{"compound": "RaAlO6I", "space_group": "#149", "method": "PBEsol", "Debye temperature from elastic constants [K]": 376.7}
{"compound": "Zr3N2", "space_group": "#166", "system": "-1.2% uniaxial strain along [1-100]", "method": "OFR2", "DOS near EF (about ±0.2 eV) [states/eV per atom]": 0.455}
{"compound": "GaBr2I", "space_group": "#2", "system": "at 4 GPa", "method": "HSE06+D3", "wavenumber of the lowest-lying optical phonon at the Brillouin zone centre (negative if imaginary) [cm^-1]": 42.50}
{"compound": "AlBNAs", "space_group": "#160", "method": "MS2", "volume [Å³/atom]": 12}
{"compound": "Cu3AsSe4", "space_group": "P-43m", "system": "at 1.5 GPa", "method": "PBEsol", "DOS near EF (about ±0.2 eV) [states/eV per atom]": 0.386}
{"compound": "CaBi2O6", "space_group": "P-31m", "system": "-0.5% biaxial strain in the (0001) plane", "method": "BLYP+D3(BJ)", "remark": "doubtful: it relaxed to a cell whose proportions differ from the given one's by over 8%", "strain-induced change in total energy [meV atom⁻¹]": 0.438, "mean in-plane normal stress in the tension-positive convention [GPa]": -0.942}
{"compound": "KNa2Au3SbAs", "space_group": "#160", "method": "PBEsol", "G_Hill [GPa]": 15.27, "polycrystalline Young's modulus (Hill) [GPa]": 39.53, "highest Gamma-point phonon wavenumber of the calculated cell [cm^-1]": 223.7, "energy of mixing ΔE_mix (reference states: KNa2Au3As2 and KNa2Au3Sb2, both in space group R-3m) [meV atom⁻¹]": 3.666, "νH": 0.294, "longitudinal wave velocity of the polycrystalline aggregate [km s⁻¹]": 2.663}
{"compound": "TiAu2", "space_group": "P4/nmm", "method": "HISS", "theoretical Eg [eV]": 0.0}
{"compound": "ScRhCu4", "space_group": "F-43m", "method": "PBEsol", "bulk elastic modulus [GPa]": 163}
{"compound": "SrTaN2", "space_group": "#166", "method": "SG4", "theoretical Eg [eV]": 0.0}
{"compound": "Ti3NbCN3", "space_group": "#25", "system": "on the lattice of Ti3VCN3", "method": "r2SCAN", "average nearest-neighbor distance [Å]": 2.085, "mean bond length between the Nb site and its 6 nearest neighbours [Å]": 2.135}
{"compound": "CaMgNb2B8", "space_group": "#71", "method": "PET-OMat-S (machine-learned potential)", "G_Hill [GPa]": 161.5, "polycrystalline Young's modulus (Hill) [GPa]": 381.1, "νH": 0.180, "longitudinal wave velocity of the polycrystalline aggregate [km s⁻¹]": 9.454, "transverse wave speed cT in a polycrystalline solid [km s⁻¹]": 5.908, "Debye temperature from elastic constants [K]": 897.4}
{"compound": "KTaO3", "space_group": "R-3", "lab value": "KTaO3 (Pm-3m): smallest direct gap = 4.35 eV (single crystal, spectroscopic ellipsometry)", "method": "r2SCAN", "theoretical minimum direct band gap [eV]": 5.206}
{"compound": "W2PtPd3", "space_group": "#25", "method": "PET-MAD-S 1.6 (machine-learned potential)", "enthalpy of formation [eV atom⁻¹]": -0.1}
{"compound": "Na2Li2SnO4", "space_group": "C2/m", "system": "-1.5% uniaxial strain along [100]", "method": "HSE06", "theoretical minimum direct band gap [eV]": 3.909}
{"compound": "InGa3Te2S2", "space_group": "#156", "system": "at 6 GPa", "method": "rVV10", "wavenumber of the lowest-lying optical phonon at the Brillouin zone centre (negative if imaginary) [cm^-1]": 32.26}